DFT results

With LDA (VWN), we obtain for a freestanding sheet of YInCl2 a density of states within about 0.2 eV of the Fermi energy of 0.964 states/eV per atom.
With PBEsol, we obtain for GaSb a cell volume per atom of 29 Å^3/atom.
Calculations on SrCaH4 (P4/nmm) (2 + 2 superlattice) with PBE+D3(BJ) yield an orientationally averaged effective hole mass (harmonic average) of 0.298 m0, a Voigt–Reuss–Hill shear modulus of 28.56 GPa, a VRH-averaged elastic modulus E of 69.68 GPa, a Hill-averaged Poisson ratio of 0.220, a polycrystalline longitudinal sound velocity of 5.628 km/s and a polycrystalline shear wave velocity of 3.373 km/s.
With r2SCAN, we obtain for InAlPSb (P3m1) an orientationally averaged effective hole mass (harmonic average) of 0.185 m0.
Calculations on K2SnGeSb2 (P3m1) (2/2 superlattice) with TPSS yield a cell volume per atom of 35 Å^3/atom.
With HSE06, we obtain for a freestanding sheet of GaSe (180°-twisted bilayer with Se in the hollow position) a computed minimum direct band gap of 2.483 eV.
With PBE+D3(BJ), we obtain for a sheet of Ga2SeS (two layers, parallel, Se over S) (remark: doubtful) a conduction band minimum below the vacuum level of 4.3 eV.
With MACE-MPA-0 (machine-learned potential), we obtain for LaScO3 (P63/mmc) a cell volume per atom of 15 Å^3/atom. In experiments on LaScO3 (Pnma), the volume is 13.31 Å³/atom (diffraction).
With r2SCAN, we obtain for TiNbCo2Pt2Al2 (Pmmm) (2/2 superlattice) a Nb–neighbour distance averaged over the 12 closest atoms of 2.727 Å.
With PBE+SOC, we obtain for L10 NiPd (1/1 superlattice) a density of states within about 0.4 eV of the Fermi energy of 1.531 states/eV per atom and a maximum spin magnetic moment on a single atom of 0.804 μB.
Calculations on a freestanding sheet of WSSe (two monolayers stacked with a 180° twist, selenium above tungsten) with r2SCAN yield a computed energy gap of 1.2 eV.
With r2SCAN, we obtain for Ag2InGaSe4 (I-4) (1/1 superlattice) a ΔEf of -0.5 eV atom⁻¹.
With r2SCAN, we obtain for a freestanding sheet of GeSe (bilayer, 0° twist, Ge atop Ge) (remark: doubtful) a conduction band minimum below the vacuum level of 4.4 eV.
Calculations on a sheet of SnO2 (two layers, turned 180°, O over O) with PBEsol yield an E_vac − E_VBM of 8.3 eV.
Calculations on a freestanding sheet of WSeTe (bilayer, parallel stacking, Te over Se) with PBE+D3(BJ) yield a bilayer E_bind per unit area of 0.382 J/m2.
Calculations on FeZnSb2 (P-3m1) with PBEsol yield a density of states within about 0.4 eV of the Fermi energy of 0.804 states/eV per atom, a spin polarisation near the Fermi level of -45.13 % and a maximum spin magnetic moment on a single atom of 0.980 μB.
With vdW-DF-cx, we obtain for HfZrCl8 (P2) (1/1 superlattice) a cell volume per atom of 27 Å^3/atom.
With PBEsol, we obtain for RbNaH2O2 (Pm) (remark: doubtful) an orientationally averaged effective hole mass (harmonic average) of 1.639 m0.
Calculations on AlGaPAs (R3m) (1/1 superlattice) with GFN1-xTB (tight binding) yield a cell volume per atom of 22 Å^3/atom.
With LDA, we obtain for a freestanding sheet of Bi2Se2Te (bilayer, 180° twist, Se on top of Se) an E_vac − E_VBM of 5.9 eV.
With MACE-MPA-0 (machine-learned potential), we obtain for Pd2GeSi (Pmn2_1) a Voigt–Reuss–Hill shear modulus of 48.91 GPa and a VRH-averaged elastic modulus E of 129.7 GPa.
Calculations on PbSnF2I2 (P4mm) with PBE0@PBE yield a computed energy gap of 3.1 eV.
With r2SCAN+rVV10, we obtain for a freestanding sheet of GeBi2SeTe3 (bilayer, parallel stacking, Se over Bi) (remark: doubtful: it includes the strain energy of another functional's geometry) a bilayer E_bind per unit area of 0.247 J/m2.
Calculations on a freestanding sheet of LuTlPI (bilayer, parallel stacking, Tl over Lu) with rVV10 (remark: doubtful) yield a conduction band minimum below the vacuum level of 4.0 eV.
Calculations on BAlSb2 (P3m1) with PET-OMat-S (machine-learned potential) yield a ΔEf of 0.3 eV atom⁻¹.
With PBE, we obtain for Ta3Sb (Pm-3n) a ΔEf of -0.1 eV atom⁻¹.
With PBE+D3(BJ), we obtain for a freestanding sheet of NbS2 (bilayer, 180° twist, S on top of S) a WF of 6.1 eV.
With PBE+D3(BJ), we obtain for Cd2Zn2S3Te (Pmm2) an orientationally averaged effective hole mass (harmonic average) of 0.520 m0.
With PBEsol, we obtain for In4AsPSb2 (Pm) (1/1 superlattice) a cell volume per atom of 31 Å^3/atom.